First-principles data

Crystal & Symmetry & System & Functional & Remark & Result & measured \\
\hline
NbWRu6Si4 & I4/mmm, no. 139 & under 4 GPa & r2SCAN meta-GGA & - & frequency of the lowest Γ-point optical mode (negative values denote imaginary frequencies) 51.57 cm-1 & - \\
Ca2SnTe3 & Immm, no. 71 & - & r2SCAN meta-GGA & - & cell parameter a 4.519 angstrom; lattice constant b 6.385 angstrom; unit cell dimension c 13.62 angstrom; density 4.917 g/cm3; average distance from each atom to its closest neighbor 3.193 angstrom; shortest bond length from Sn to its first coordination sphere 3.192 angstrom & - \\
1T-NiTe2 & - & - & HSE06 hybrid DFT & - & average volume per atom 23 A^3/atom & volume = 22.94 Å³/atom (diffraction) \\
RhAsS & Pmn21 & - & r2SCAN meta-GGA & - & average volume per atom 17 A^3/atom & - \\
Cu4Mg2SiGeS8 & Pm & - & HISS & - & calculated Eg^dir 3.170 eV; orientationally averaged effective hole mass (harmonic average) 0.755 mₑ & - \\
Heusler Co2MnGa & - & ε_[111] = +3%, uniaxial & DFT (PBEsol) & - & total magnetic moment per atom 1.0 μB/atom & unstrained Co2MnGa (L21 full Heusler (Cu2MnAl type), Fm-3m): saturation moment per atom = 1.012 μB (magnetometry) \\
MgHg2MnTe4 & P-4m2 & - & HSE06 hybrid DFT & not the ground state & total magnetic moment per atom 0.6 μB/atom & - \\
Na2MoBr6 & R-3, no. 148 & - & HSE12s & - & total magnetic moment per atom 0.2 μB/atom & - \\
InTaO4 & C2/m, no. 12 & ε_[010] = +0.75%, uniaxial & DFT (PBEsol) & - & E(ε) − E(0) 0.550 meV per atom; uniaxial stress (+ tensile, − compressive) 1.645 GPa & - \\
SnGeSeTe & P21/m & - & HSE06 hybrid DFT & doubtful: the step to a band edge, which was taken from another method's bands, may not hold here & calculated E_gap 0.8 eV & - \\
Mg3BN3 & P4/mmm, no. 123 & - & r2SCAN0 & - & average volume per atom 10 A^3/atom & Mg3BN3 (P63/mmc): volume = 12.46 Å³/atom (diffraction) \\
LuTaO4 & P2/c & +0.8% uniaxial strain along [010] & HSE06 hybrid DFT & - & frequency of the lowest Γ-point optical mode (negative values denote imaginary frequencies) 90.80 cm-1 & - \\
Ba2SrPbTe4 & P2/m, no. 10 & - & RS-DDH+SOC & - & calculated Eg^dir 2.343 eV & - \\
epsilon-Ti2N & P42/mnm & - & DFT-LDA & doubtful: it includes the strain energy of another functional's geometry & ΔHf -1.6 eV per atom & formation enthalpy = -397.4 kJ/mol (handbook value quoted as experimental) \\
rock salt AlN & - & -3% biaxial strain parallel to (110), zero out-of-plane strain & DFT (PBEsol) & without LO-TO splitting & highest-frequency Γ mode without LO–TO splitting 587 cm-1 & AlN (F-43m): highest zone-centre phonon = 646 cm⁻¹ (film, infrared spectroscopic ellipsometry) \\
Zn2Si2P3Sb & C2, no. 5 & with the lattice vectors of Cd2Si2P3Sb & DFT (PBEsol) & without LO-TO splitting & highest-frequency Γ mode without LO–TO splitting 412 cm-1 & - \\
Cs3AuI2 & I4/mmm, no. 139 & - & r2SCAN meta-GGA & - & electron band mass 0.58 mₑ & - \\
LaCoNiAs2 & I-4m2 & - & DFT (PBEsol) & doubtful & C33 117.3 GPa & - \\
YAg2Zn2 & I4/mmm, no. 139 & biaxially strained by +1.2% in the (110) plane & PET-OMat-S (machine-learned potential) & - & frequency of the lowest Γ-point optical mode (negative values denote imaginary frequencies) 81.55 cm-1 & - \\
Pb2Zn2S3Te & R3m, no. 160 & - & SCAN0 & - & calculated Eg^dir 2.114 eV & - \\
Ca2CuSnN & P4/mmm & - & HSE06 hybrid DFT & - & average DOS within approximately ±0.2 eV of the Fermi level 0.445 states/eV per atom & - \\
ordered Si0.5Ge0.5 & P63mc, no. 186 & biaxially strained by +1% in the (10-10) plane & r2SCAN meta-GGA & without LO-TO splitting & highest-frequency Γ mode without LO–TO splitting 410 cm-1 & Si0.5Ge0.5 (diamond-type random alloy, Fd-3m): highest zone-centre phonon = 490 cm⁻¹ (film, 300 K, Raman scattering) \\
Zn2BN2Cl & C2/c, no. 15 & - & PBEsol0 & - & average volume per atom 14 A^3/atom & - \\
SrNbNO2 & I4cm, no. 108 & ε_[110] = -1%, uniaxial & SevenNet-l3i5+D3(BJ) (machine-learned potential) & - & average volume per atom 13 A^3/atom & - \\
CGe5Si2 & Pmm2, no. 25 & - & GFN1-xTB (tight binding) & - & frequency of the lowest Γ-point optical mode (negative values denote imaginary frequencies) 63.03 cm-1 & - \\
TaNi6Sn & P4/mmm & - & BEEF-vdW & - & average DOS within approximately ±0.2 eV of the Fermi level 0.626 states/eV per atom & - \\
CsNaLiF3 & I4mm & - & DFT (PBEsol) & doubtful: the cell and its end members may not have kept one structure & enthalpy of mixing ΔH_mix from the Immm end members CsNa2F3 and CsLi2F3 13.51 meV per atom & - \\
Ti3NbSi2 & Cmmm & - & SevenNet-l3i5 (machine-learned potential) & - & ΔHf -0.5 eV per atom & - \\
Hf2WC3 & P-3m1 & - & DFT (PBEsol) & - & compression modulus 295 GPa & - \\
Cd2TeO & P-4m2, no. 115 & - & LAK & doubtful: it includes the strain energy of another functional's geometry & enthalpy of mixing ΔH_mix from the F-43m end members CdTe and CdO 203.5 meV per atom & - \\
LaNiIn2Si & Imm2, no. 44 & - & HSE06 hybrid DFT & - & frequency of the lowest Γ-point optical mode (negative values denote imaginary frequencies) 24.66 cm-1 & - \\
Ga4NP2Sb & R3m & - & SevenNet-l3i5 (machine-learned potential) & - & frequency of the lowest Γ-point optical mode (negative values denote imaginary frequencies) 34.56 cm-1 & - \\